We ran PET-OMat-S+D3(BJ) (machine-learned potential) on monoclinic ordered TlGaS0.25Se1.75 (space group #6) (+3% biaxial strain in the (001) plane) and found that its average volume per atom is 28.0 A^3/atom.
We ran DFT-PBEsol on cubic Ir3Al (space group #221) (on the lattice of Ir3In) (remark: without LO-TO splitting) and found that its top zone-centre optical mode is 208 cm⁻¹.
When cubic Ta4GaTe4Se4 (space group #216) is calculated with DFT-r2SCAN, the lattice parameter a is 10.96 Å, the crystal density is 8.171 g cm⁻³ and the mean distance to the closest neighbouring atom is 2.559 Å. As measured, Ta4GaTe4Se4 (F-43m) has a = 10.842 Å (295 K, diffraction).
When a nanosheet of TiSeTe is calculated with DFT-r2SCAN, the calculated direct gap Eg,dir is 0.708 eV.
We ran PET-OMAD-S (machine-learned potential) on PbCdSe2 (space group P3m1) and found that its elastic stiffness constant C11 is 47.31 GPa, its elastic stiffness constant C12 is 28.99 GPa, its elastic stiffness constant C13 is 30.68 GPa, its elastic stiffness constant C33 is 60.24 GPa and its elastic stiffness constant C44 is -15.82 GPa.
We ran DFT-r2SCAN on C40 VSi2 (space group #181) (-4.5% biaxial strain in the (10-10) plane, other dimensions held) and found that its mean distance to the closest neighbouring atom is 2.374 Å, its minimum first-shell distance around V is 2.389 Å and its d_max from V to its first coordination shell is 2.656 Å.
We ran PET-MAD-S 1.6 (machine-learned potential) on tetragonal Li2SrTa2Se7 (space group #139) and found that its lowest optical phonon frequency at Γ (imaginary shown as negative) is -85.41 cm⁻¹.
When a nanosheet of ZrSe2 (+1.5% uniaxial strain in its plane, at right angles to a shortest lattice vector) is calculated with DFT-PBEsol, the EA is 5.20 eV.
When tetragonal ordered Ba0.5Sr0.5HfO3 (space group #123) (+3% biaxial strain in the (110) plane, other dimensions held) is calculated with DFT-PBEsol, the mean distance to the closest neighbouring atom is 2.264 Å, the minimum first-shell distance around Ba is 2.917 Å and the d_max from Ba to its first coordination shell is 3.022 Å.
When beta-AgBiSe2 (+2.4% biaxial strain in the (11-20) plane) is calculated with DFT-PBEsol, the average volume per atom is 25.1 A^3/atom. When unstrained AgBiSe2 (R-3m) is measured, the volume is 24.77 Å³/atom (diffraction).
When trigonal CSi3 (space group #156) is calculated with GFN1-xTB (tight binding), the average volume per atom is 16.3 A^3/atom.
When hexagonal ZrFe6Ge6 (space group #191) (+2.4% biaxial strain in the (11-20) plane) is calculated with LDA (VWN), the mean density of states in a window of roughly ±0.4 eV centred on EF is 0.968 states/eV per atom, the spin polarization near EF is -25.63 % and the largest single-site spin moment (m_max) is 1.913 μB. Measurements on unstrained ZrFe6Ge6 (P6/mmm) find an ordered moment of 1.96 μB (for Fe, 2 K, powder neutron diffraction).
We ran PBE+U on yavapaiite (KFeS2O8) and found that its average volume per atom is 14.6 A^3/atom. In experiments on it, the volume is 13.72 Å³/atom (diffraction).
When hexagonal GaP (space group #194) is calculated with rev-vdW-DF2 (remark: doubtful), the cell parameter along the c axis is 7.470 Å.
We ran MACE-MPA-0 (machine-learned potential) on trigonal InBNSb (space group #156) (remark: without LO-TO splitting) and found that its top zone-centre optical mode is 633 cm⁻¹.
We ran DFT-r2SCAN on Au5Ag3Sn8 (space group P-3m1) and found that its mean density of states in a window of roughly ±0.4 eV centred on EF is 0.337 states/eV per atom.
When monoclinic HfGeSi2O8 (space group #6) (+3% biaxial strain in the (010) plane) is calculated with DFT-PBE, the CBM effective mass is 0.52 m₀.
When Si7Ge4Sn3 (space group Cm) (+3.6% biaxial strain in the (010) plane) is calculated with GFN1-xTB (tight binding), the elastic strain energy is 25.79 meV/atom and the average in-plane normal stress (+ tensile, − compressive) is 4.463 GPa.
We ran DFT-PBE on rhombohedral ordered VGe0.5Sn0.5 (space group #160) and found that its average volume per atom is 19.6 A^3/atom.
We ran DFT-PBE on ZrO2 (space group P42/nmc) (+3% biaxial strain in the (110) plane) and found that its average volume per atom is 12.1 A^3/atom. When unstrained ZrO2 (P42/nmc) is measured, the volume is 11.13 Å³/atom (diffraction).
We ran DFT-PBEsol on trigonal Hf2ZrNbN4 (space group #156) (at 5 GPa) and found that its average volume per atom is 11.4 A^3/atom.
We ran B3LYP on SiSn (space group P63mc) and found that its calculated band gap is 1.35 eV.
We ran DFT (LDA) on O1-NiO2 (space group P-3m1) and found that its lowest optical phonon frequency at Γ (imaginary shown as negative) is 513.1 cm⁻¹.
We ran DFT-PBEsol on hexagonal Zr3P2S3 (space group #189) (-1.5% uniaxial strain along [0001]) and found that its average transverse strain is 0.190 %.
When hexagonal BN (space group #194) (+1% biaxial strain in the (0001) plane) is calculated with rVV10, the average volume per atom is 9.4 A^3/atom. Experimentally, unstrained BN (P63/mmc) has a volume of 9.04 Å³/atom (diffraction).
We ran PET-OMat-S (machine-learned potential) on Al4NPAs2 (space group Cm) and found that its formation enthalpy is -0.57 eV atom⁻¹.
We ran DFT-PBEsol on Ga3AlN4 (space group P3m1) and found that its lowest optical phonon frequency at Γ (imaginary shown as negative) is 106.5 cm⁻¹.
When orthorhombic SiSe2 (+1.5% biaxial strain in the (001) plane, other dimensions held) is calculated with PBEsol+D3 (remark: doubtful: it relaxed to a cell whose proportions differ from the given one's by over 8%; without LO-TO splitting), the top zone-centre optical mode is 508 cm⁻¹. When unstrained SiSe2 (bulk chain structure of edge-sharing tetrahedra, Ibam) is measured, the highest zone-centre phonon is 515 cm⁻¹ (Raman).
We ran PBE+D3(BJ) on monoclinic NbCl5 (space group #14) (remark: doubtful) and found that its average volume per atom is 29.6 A^3/atom. When NbCl5 (P21/c) is measured, the volume is 26.72 Å³/atom (diffraction).
We ran RPBE on Nb5VN3 (space group Cm) and found that its mean density of states in a window of roughly ±0.2 eV centred on EF is 0.452 states/eV per atom.
When trigonal In2GaAs3 (space group #156) is calculated with DFT (LDA), the bulk modulus K is 63 GPa.
When LiH (space group Fm-3m) is calculated with PBE+D3(BJ), the average volume per atom is 7.3 A^3/atom. In the lab, it shows a volume of 8.45 Å³/atom (diffraction).